Calculated properties

When Hg$_2$Zn$_2$Se$_3$Te (space group Cm) (biaxially strained by -1.2% in the (001) plane) is calculated with PET-MAD-S 1.6 (machine-learned potential) (remark: without LO-TO splitting), the highest zone-center phonon frequency is 215 cm-1.

When ZrCrN (space group P4/nmm) is calculated with HSE (remark: without LO-TO splitting), the highest zone-center phonon frequency is 554 cm-1.

We ran PET-OMAD-S (machine-learned potential) on SrMg2SnSi (space group I4mm) (remark: without LO-TO splitting) and found that its highest zone-center phonon frequency is 308 cm-1.

When Sr$_3$Ca$_3$GeS$_8$ (space group R-3m) is calculated with SevenNet-0 (machine-learned potential) (remark: without LO-TO splitting), the highest zone-center phonon frequency is 283 cm-1.

When ScZrRuPt (space group F-43m) (+2% biaxial strain in the (001) plane) is calculated with LDA (remark: without LO-TO splitting), the highest zone-center phonon frequency is 275 cm-1.

When AgScGeS$_4$ (space group I-4) (lattice fixed to that of AgAlGeS$_4$) is calculated with HSE (remark: without LO-TO splitting), the highest zone-center phonon frequency is 410 cm-1.

We ran HSE on YHfP$_2$ (space group R-3m) (remark: without LO-TO splitting) and found that its highest zone-center phonon frequency is 357 cm-1.

We ran EAM (force field) on TaPt$_5$ (space group C2/m) (biaxially strained by +3% in the (001) plane) (remark: without LO-TO splitting) and found that its highest zone-center phonon frequency is 155 cm-1.

We ran GGA-PBEsol on LiTaIrAl (space group F-43m) (biaxially strained by +3% in the (001) plane) (remark: without LO-TO splitting) and found that its highest zone-center phonon frequency is 451 cm-1.

We ran MACE-MPA-0 (machine-learned potential) on ZrNi4Sn (space group F-43m) (remark: without LO-TO splitting) and found that its highest zone-center phonon frequency is 311 cm-1.

We ran PET-OMat-S (machine-learned potential) on Al$_3$Rh$_2$ (space group P-3m1) (remark: without LO-TO splitting) and found that its highest zone-center phonon frequency is 336 cm-1.

We ran r2SCAN+D3(BJ) on Mg$_2$Al$_2$S$_2$Se$_3$ (space group P-3m1) (remark: without LO-TO splitting) and found that its highest zone-center phonon frequency is 582 cm-1.

When Cu4Hg2SiGeS8 (space group Pm) (+1% uniaxial strain along [100], other dimensions held) is calculated with r²SCAN (remark: without LO-TO splitting), the highest zone-center phonon frequency is 496 cm-1.

When ZrCdGa$_2$ (space group P4/mmm) is calculated with SevenNet-l3i5 (machine-learned potential) (remark: without LO-TO splitting), the highest zone-center phonon frequency is 171 cm-1.

When InBiO$_2$ (space group P6$_3$/mmc) (-3.6% biaxial strain in (11-20), no Poisson relaxation) is calculated with r²SCAN (remark: without LO-TO splitting), the highest zone-center phonon frequency is 601 cm-1.

We ran PET-OMat-S (machine-learned potential) on Y$_3$AgGa$_2$ (space group P4/mmm) (lattice fixed to that of Sc$_3$AgGa$_2$) (remark: doubtful: it relaxed to a cell whose proportions differ from the given one's by over 8%; without LO-TO splitting) and found that its highest zone-center phonon frequency is 218 cm-1.

When As$_3$BN$_4$ (space group P-43m) is calculated with HSE (remark: without LO-TO splitting), the highest zone-center phonon frequency is 775 cm-1.

When CaGa$_2$Sb$_2$O$_7$ (space group R32) is calculated with GGA-PBEsol (remark: without LO-TO splitting), the highest zone-center phonon frequency is 848 cm-1.

When AuAlSnS$_4$ (space group I-4) is calculated with HISS (remark: without LO-TO splitting), the highest zone-center phonon frequency is 458 cm-1.

When Sc$_4$Sb$_3$Se (space group Pm-3m) is calculated with r²SCAN (remark: without LO-TO splitting), the highest zone-center phonon frequency is 235 cm-1.

When Ca$_2$PdZnP$_2$ (space group P-6m2) is calculated with GGA-PBEsol (remark: without LO-TO splitting), the highest zone-center phonon frequency is 337 cm-1.

We ran GGA-PBEsol on ScInN2 (space group P3m1) (at 12 GPa) (remark: without LO-TO splitting) and found that its highest zone-center phonon frequency is 598 cm-1.

We ran r²SCAN on InAlS$_3$ (space group R3c) (-4.5% axial strain in the [0001] direction) (remark: without LO-TO splitting) and found that its highest zone-center phonon frequency is 387 cm-1.

We ran PET-OMat-S (machine-learned potential) on NaAlS$_2$ (space group R3m) (remark: without LO-TO splitting) and found that its highest zone-center phonon frequency is 437 cm-1.

When NbCrN (space group P4/nmm) (sheared by +4.5% between the [100] and [001] axes) is calculated with GGA-PBEsol (remark: without LO-TO splitting), the highest zone-center phonon frequency is 584 cm-1.

We ran optB88-vdW on HgInAlTe$_4$ (space group I-4) (remark: without LO-TO splitting) and found that its highest zone-center phonon frequency is 307 cm-1.

When ordered Mg$_{0.5}$Hg$_{0.5}$S (space group P3m1) (+1.5% axial strain in the [1-100] direction) is calculated with PET-OMAD-S (machine-learned potential) (remark: without LO-TO splitting), the highest zone-center phonon frequency is 345 cm-1.

We ran PET-OMAD-S (machine-learned potential) on CdSnS$_2$ (space group P4/mmm) (remark: without LO-TO splitting) and found that its highest zone-center phonon frequency is 195 cm-1.

We ran r²SCAN on CO$_2$ (space group C2) (remark: without LO-TO splitting) and found that its highest zone-center phonon frequency is 1316 cm-1. Experiment gives CO2 (alpha-CO2 (cubic), Pa-3) a highest zone-centre phonon of 2344 cm⁻¹ (film, 65 K, infrared transmission spectroscopy).

We ran GGA-PBEsol on W$_8$NbMo (space group P-1) (biaxially strained by -1.5% in the (001) plane) (remark: without LO-TO splitting) and found that its highest zone-center phonon frequency is 275 cm-1.

When SiC (space group I2$_1$2$_1$2$_1$) (biaxially strained by -0.5% in the (001) plane) is calculated with r²SCAN (remark: without LO-TO splitting), the highest zone-center phonon frequency is 844 cm-1. Measurements on unstrained SiC (3C (zinc blende), F-43m) find a highest zone-centre phonon of 797.5 cm⁻¹ (292 K, FTIR reflectance).

When Rh2In3 (space group P-3m1) (at 4 GPa) is calculated with HSE03 (remark: without LO-TO splitting), the highest zone-center phonon frequency is 208 cm-1.